| Formula | Symmetry | System | Theory | Result | measured |
|---|---|---|---|---|---|
| silicon nitride | C2/m | - | r²SCAN | V/N 11.1 Å^3/atom | Si3N4 (P63/m): volume 10.39 Å³/atom (150 K, diffraction) |
| AcSb | Fm-3m | - | r2SCAN+rVV10 | ρ_calc 7.46 g/cm^3; signed distance to the hull of all other phases (positive above) -331 meV atom⁻¹; energy of cohesion 4.82 eV per atom | - |
| Be2AlGeSiN5 | Cc | substitutional B on the Si site | r2SCAN, against HSE06's band edges | acceptor CTL w.r.t. VBM 1.01 eV; min(ET − EV, EC − ET) for the deepest defect level 1.01 eV | - |
| Ga6As4O15 | P63mc | - | r²SCAN | heat of formation -1.69 eV per atom | - |
| BaPd | P6_3/mmc | (20-21)-oriented surface | r²SCAN | surface energy per unit area 0.65 J/m^2 | - |
| CsZr3N4 | R-3m | - | r2SCAN+rVV10 | B0 155 GPa | - |
| Sc2ZrCo | Pnma | interstitial H | r²SCAN | binding energy Eb of one inserted H atom 0.76 eV; volume change on inserting one H atom 0.5 Å^3; M_tot(host cell + one H atom) − M_tot(host cell) 1.61 Bohr magnetons | - |
| Y8Rh3Pd21 | Fm-3m | - | r²SCAN | net magnetic moment μ 0.00 μ_B/atom | - |